Computed values

| compound | symmetry | system | functional | remark | ΔHf [eV atom⁻¹] | observed |
|---|---|---|---|---|---|---|
| MgAsP | I2₁2₁2₁ | superlattice period 1 + 1 | MACE-MPA-0 (machine-learned potential) | - | -0.3 | - |
| SrZrN₂ | R-3m | - | RPA@r2SCAN | - | -1.5 | - |
| SiTe₂ | Pa-3 | - | PBEsol | - | 0.1 | - |
| BaSr₂Mg | P4mm | - | r2SCAN | - | 0.0 | - |
| InAlPSb | P-4m2 | - | r2SCAN | - | -0.3 | - |
| LuTaS₄ | P2/m | - | r2SCAN+rVV10 | doubtful: it includes the strain energy of another functional's geometry | -1.6 | - |
| TiMoCN | P-3m1 | - | PBEsol | - | -0.6 | - |
| SnPbSb₂O₄ICl | Cm | superlattice period 2 + 2 | r2SCAN | - | -1.3 | - |
| InVO₄-III | - | - | PBEsol | - | -2.1 | - |
| CaMgPb₂P₄ | I-4 | superlattice period 1 + 1 | rSCAN | - | -0.3 | - |
| CoNiInBi | Pmn2₁ | - | PET-OMat-S (machine-learned potential) | - | 0.1 | - |
| Ir2CoNi | I-4m2 | - | AM05 | doubtful: it includes the strain energy of another functional's geometry | 0.0 | - |
| BaSrMg2P2H2 | P3m1 | 1 + 1 superlattice | PBEsol | - | -0.8 | - |
| beta-CuCNS | R3m | - | r2SCAN | - | 0.1 | - |
| PbMgSnSe₃ | P3m1 | - | r2SCAN | doubtful: it includes the strain energy of another functional's geometry | -0.8 | - |
| BaCaAu₆Ga₂ | P4mm | superlattice period 1 + 1 | OFR2 | doubtful: it includes the strain energy of another functional's geometry | -0.5 | - |
| HfTi₂AlN | Cmcm | - | r2SCAN | - | -1.1 | - |
| PtTe | P6₃/mmc | - | SCAN | - | -0.3 | - |
| IrGe | Pnma | - | r2SCAN | - | -0.4 | formation enthalpy -66.2 kJ/mol (by direct synthesis calorimetry) |
| Sr₂Ag₂AsBi | P3m1 | - | LDA | doubtful: it includes the strain energy of another functional's geometry | -0.7 | - |
| MoWAl10 | P312 | 1 + 1 superlattice | AM05 | doubtful: it includes the strain energy of another functional's geometry | -0.2 | - |
| MoIr₂Ga | P4/mmm | - | PBEsol | - | -0.4 | - |
| AlGaSSe₂ | Imm2 | superlattice period 1 + 1 | HSE06 | - | -0.9 | - |
| MgSe | P4₂/mnm | - | HSE06 | - | -1.4 | MgSe (phase not stated): formation enthalpy -65.2 kcal/mol (298 K) |
| BaAu3Ga | I4mm | - | MACE-MPA-0 (machine-learned potential) | - | -0.6 | - |
| Ca2MoSeO8 | P2/c | 2 + 2 superlattice | PBEsol | - | -2.2 | - |
| ScNiAl2 | Cmcm | - | SevenNet-l3i5 (machine-learned potential) | - | -0.7 | - |
| Hf₆CN | P312 | - | PET-OMAD-S (machine-learned potential) | - | -0.8 | - |
| SrPt₃B | P4mm | - | vdW-DF3-opt1 | doubtful: it includes the strain energy of another functional's geometry | -0.6 | - |
| MgNbFe₂ | Fm-3m | - | MACE-MPA-0 (machine-learned potential) | - | 0.1 | - |
| HfZrNi2Si2Ge2 | Pmm2 | 1 + 1 superlattice | r2SCAN+rVV10 | - | -0.6 | - |
| Hf₂RuRh | P4/mmm | superlattice period 1 + 1 | MS-PBEl | doubtful: it includes the strain energy of another functional's geometry | -0.9 | - |